First-principles data

According to HSE06+BSE, Mg2SiO4 (P-3m1) (biaxially strained by -1.6% in the (0001) plane) has a binding energy of the lowest direct exciton of 0.755 eV and a refractive index at 589 nm with excitons of 1.718. In the lab, unstrained Mg2SiO4 (olivine) shows a refractive index of 1.651 (at 589 nm, mean index).
At the rigid-ion Morse (force field) level, Li2GeO3 (Cc) (remark: without LO-TO splitting) shows a highest zone-center phonon of 897 cm-1.
At the DFT-r2SCAN level, Ta3Fe (Pm-3n) shows a bulk modulus of 229 GPa.
At the DFT-PBEsol level, LaPd4Si (Cmmm) shows a density of states within about 0.2 eV of the Fermi level of 0.459 states/eV per atom.
At the PET-OMAD-S (machine-learned potential) level, InGa2Al4P7 (Imm2) shows a volume of 21 Å³/atom.
According to DFT-PBEsol, Nb5Cr3 (P4/mmm) has a volume of 15 Å³/atom.
According to DFT-PBEsol, TiNi3Si2 (P-6m2) (in the unit cell of VNi3Si2) has a density of states within about 0.2 eV of the Fermi level of 0.742 states/eV per atom, a spin polarisation near the Fermi level of 5.76 % and a largest spin moment on one atom of 0.183 μB.
According to PET-MAD-S 1.6 (machine-learned potential), C40 CrSi2 (-2% [11-20] uniaxial strain) has an energy relative to the unstrained cell of 5.588 meV/atom and a uniaxial stress, positive in tension of -7.823 GPa.
According to DFT-PBEsol, β-Mn2V2O7 (C2/m) (remark: doubtful: it relaxed to a cell whose proportions differ from the given one's by over 8%) has a volume of 12 Å³/atom. When it is measured, the volume is 12.85 Å³/atom (diffraction).
According to RS-DDH, PbSnS2 (Amm2) (biaxially strained by -1% in the (001) plane) has a theoretical band gap of 0.7 eV. In experiments on unstrained PbSnS2 (Pnma), the optical gap is 1.05 eV.
At the DFT-PBEsol level, ordered Mg0.5Zn0.5O (P3m1) shows an electron effective mass of 0.24 m_e.
According to PBEsol0, wurtzite LiBr has a theoretical band gap of 6.6 eV. As measured, LiBr (Fm-3m) has a band gap of 7.6 eV.
According to PBEsol+D3(BJ), C3H2F6O4S2 (P21) (pressure: 2 GPa) has a theoretical smallest direct gap of 5.523 eV.
According to DFT (LDA), Hf2ZrSnS8 (P1) (pressure: 1.5 GPa) has a theoretical smallest direct gap of 0.543 eV.
According to DFT-PBEsol, CoAu5 (P4/mmm) has an orbital moment of the most magnetic element of 0.059 μB, a Poisson's ratio (Hill average) of 0.420, a longitudinal speed of sound in a polycrystal of 3.468 km/s, a transverse speed of sound in a polycrystal of 1.286 km/s and an elastic Debye temperature of 172.6 K.
At the HSEsol level, CrV3P4 (Pm) shows a density of states within about 0.2 eV of the Fermi level of 0.361 states/eV per atom.
At the GAM level, Ti4TaCrC4 (P3m1) (remark: doubtful) shows a largest spin moment on one atom of 2.112 μB.
At the vdW-DF2 level, Ba2Sr4N3H3 (C2/m) (+1.5% biaxial strain in the (010) plane) (remark: doubtful) shows a hole mass (harmonic mean over directions) of 3.319 m_e.
According to DFT-r2SCAN, β-AgAlO2 (biaxially strained by -0.5% in the (001) plane) has a volume of 13 Å³/atom. In the lab, unstrained AgAlO2 (Pna21) shows a volume of 12.73 Å³/atom (diffraction).
According to PET-OMat-S (machine-learned potential), NiAgPd2In2 (P3m1) has an elastic constant C11 of 179.3 GPa, an elastic constant C12 of 104.4 GPa, an elastic constant C13 of 77.00 GPa, an elastic constant C33 of 189.3 GPa and an elastic constant C44 of 14.41 GPa.
According to DFT-r2SCAN, ordered In0.125Ga0.625Al0.25P0.25As0.75 (Fmm2) (biaxially strained by -4.5% in the (001) plane) (remark: doubtful) has an electron effective mass of 0.40 m_e.
At the r²SCAN+D3(BJ) level, ordered TiTaSe3.5Te0.5 (Pm) (biaxially strained by -1% in the (001) plane) shows a theoretical band gap of 0.0 eV.
At the DFT-r2SCAN level, Lu4CO3 (Cmmm) shows a lattice constant a of 6.707 Å, a lattice constant b of 9.473 Å, a lattice constant c of 3.361 Å, a density of 11.82 g/cm³, a mean distance to the nearest neighbour of 2.349 Å and a shortest distance from O to its first shell of neighbours of 2.369 Å.
According to DFT-HSE06, NiCu4Al2 (R-3m) (+2.4% [11-20] uniaxial strain) has a theoretical band gap of 0.0 eV.